Calculated properties

formula, symmetry, system, measured, functional, mean atomic volume [Å³/atom]
CaMgO6ScW, Cm, -, -, DFT-PBEsol, 11.5
WC-type HfS, -, -, -, PET-OMAD-S (machine-learned potential), 16.6
ordered Cd0.5Mg0.5S, Pmn2_1, uniaxially strained by +2.4% along [001], -, DFT-r2SCAN, 24.1
CsF6HgLi, P3m1, -, -, DFT-HSE06, 20.7
ClFLi, I4/mmm, -, -, DFT-PBEsol, 14.6
AlHf2Si2, Immm, -0.8% (010) biaxial strain, -, DFT-PBEsol, 16.3
Ca2O10SiSnTi2, C2, +2.25% (010) biaxial strain, -, rigid-ion Morse (force field), 13.1
BaCdOPo, P6_3mc, +0.75% (10-10) biaxial strain, -, PET-MAD-S 1.6 (machine-learned potential), 29.3
BaF6Pb2, Immm, under an applied pressure of 2.5 GPa, -, DFT-PBEsol, 17.2
AlCuSe2, P3m1, -, AlCuSe2 (I-42d): volume 21.54 Å³/atom (diffraction), DFT-HSE06, 22.2
GaMg2Si, Amm2, uniaxially strained by -0.75% along [100], -, DFT-r2SCAN, 19.1
ordered Sn0.5Si0.25Ge0.25, Imm2, -, -, DFT-PBEsol, 27.7
Ag3Cu2La, P6/mmm, -, -, r²SCAN+rVV10, 18.7
Au3LiY4, P4/mmm, -, -, HSEsol, 23.1
ordered CoGa0.5Al0.5, P4/mmm, -, -, MACE-MPA-0 (machine-learned potential), 11.8
Al2GaP3, P3m1, uniaxially strained by -2.4% along [0001], -, DFT-PBEsol, 20.0
SiTa, I4_1md, -, -, DFT-r2SCAN, 16.9
N2NbY, P6_3/mmc, +3% (0001) biaxial strain, -, DFT-PBEsol, 12.4
Ge2Ir2Sm, I4/mmm, -, -, HSEsol, 18.0
AgAl2CuO4, P-6m2, -3.6% (0001) biaxial strain, -, r²SCAN+rVV10, 9.7
Al3As5GaTl, Imm2, -, -, SevenNet-0 (machine-learned potential), 25.5
Br6Ca2Pb, C2/m, -, -, DFT (LDA), 31.0
In3Ga2P2Sb3, R3m, -0.5% uniaxial strain along [0001], -, DFT-HSE06, 28.8
PtS4Se2Ti2, P3m1, -, -, rVV10, 20.7
ZnAlSbTe, R3m, -, -, DFT (LDA), 28.0
O5TeTi3, P31m, -, -, SCAN+rVV10, 16.6
Co2Ti3Zn, P4/mmm, -, -, DFT-PBEsol, 13.4
HfWTi2C4, Pmmm, -, -, PET-OMat-S (machine-learned potential), 10.8
GaAlTe3, Cc, -, -, r²SCANh+SOC, 32.4
ordered Ba0.25Ca0.75Se, P4/mmm, under an applied pressure of 6 GPa, -, AM05, 25.9
PtSiTi, P6_3mc, -, -, MS1, 15.2
As2CsF8Rb, C2, -, -, DFT (LDA), 18.1